Simulation summary

Task: estimate the PW91 result for Co2PdSi6 (P-3m1).
Answer: density of states within about 0.2 eV of the Fermi level 0.250 states/eV per atom

Q: What does LDA give for MoReTe4 (P-6m2)?
A: The density of states within about 0.2 eV of the Fermi level is 0.664 states/eV per atom, the spin polarisation near the Fermi level is 6.60 % and the largest spin moment on one atom is 0.171 μB.

Q: What does r²SCAN give for rocksalt HfN?
A: The density of states within about 0.2 eV of the Fermi level is 0.302 states/eV per atom and the mean Fermi velocity is 11.01 10⁵ m/s.

Task: estimate the r²SCAN result for Ti2V2Si3Ge (Pm).
Answer: density of states within about 0.2 eV of the Fermi level 0.632 states/eV per atom

Q: What does GGA-PBE give for a 2D sheet of TiSSe?
A: The density of states within about 0.2 eV of the Fermi level is 0.229 states/eV per atom and the mean in-plane Young's modulus of the sheet is 62.55 N/m.

Q: What does GGA-PBEsol give for LaBiFe2O6 (R32) (-0.8% biaxial strain in the (0001) plane)?
A: The density of states within about 0.2 eV of the Fermi level is 0.557 states/eV per atom, the spin polarisation near the Fermi level is -63.29 %, the largest spin moment on one atom is 2.610 μB, the energy relative to the unstrained cell is 1.422 meV/atom and the mean in-plane stress, positive in tension is -2.292 GPa.

Task: estimate the LAK result for Ga (I-43d).
Answer: density of states within about 0.2 eV of the Fermi level 0.359 states/eV per atom

Q: What does GGA-PBE give for beta-WP2?
A: The density of states within about 0.2 eV of the Fermi level is 0.181 states/eV per atom.

Task: estimate the LAK result for Ba2FeWO6 (Fm-3m).
Answer: density of states within about 0.2 eV of the Fermi level 0.191 states/eV per atom, spin polarisation near the Fermi level -100 % and largest spin moment on one atom 3.878 μB
Experimentally, Ba2FeWO6 (I4/m) has an ordered moment of 3.49 μB (for Fe, 10 K, neutron powder diffraction).

Task: estimate the r²SCAN result for RuCo (Cmmm) (remark: doubtful: it relaxed to a cell whose proportions differ from the given one's by over 8%).
Answer: density of states within about 0.2 eV of the Fermi level 0.895 states/eV per atom, mean Fermi velocity 4.855 10⁵ m/s, spin polarisation near the Fermi level -34.44 %, largest spin moment on one atom 2.183 μB and energy relative to the CuPt type structure 35.08 meV/atom

Q: What does GGA-PBEsol give for ZrTiIr4 (F-43m) (at 5 GPa)?
A: The density of states within about 0.2 eV of the Fermi level is 1.058 states/eV per atom.

Task: estimate the PBE+D3(BJ) result for HfZrSe2Te2 (Pm).
Answer: density of states within about 0.2 eV of the Fermi level 0.219 states/eV per atom, Drude plasma energy (mean over directions) 1.971 eV and resistivity times mean free path, ρλ (mean over directions) 55.15 10⁻¹⁶ Ω m²